DFT results

kosmochlor (CrNaO₆Si₂)
functional: PBE+D3
B0: 121 GPa
lab value: bulk modulus = 134 GPa (with a fitted pressure derivative of 2.0, by high-pressure x-ray diffraction, on a single crystal)

cubic strontium fluoride [Fm3̄m, no. 225]
functional: HSE06
theoretical Eg (direct): 9.04 eV

Na2MnGe2Se6 [I4/mcm]
functional: PBE0
formation energy from the elements: -0.77 eV per atom

L12 LuPt₃ [Pm3̄m, no. 221]
functional: PBE+D3
magnetic moment: 0.00 μ_B/atom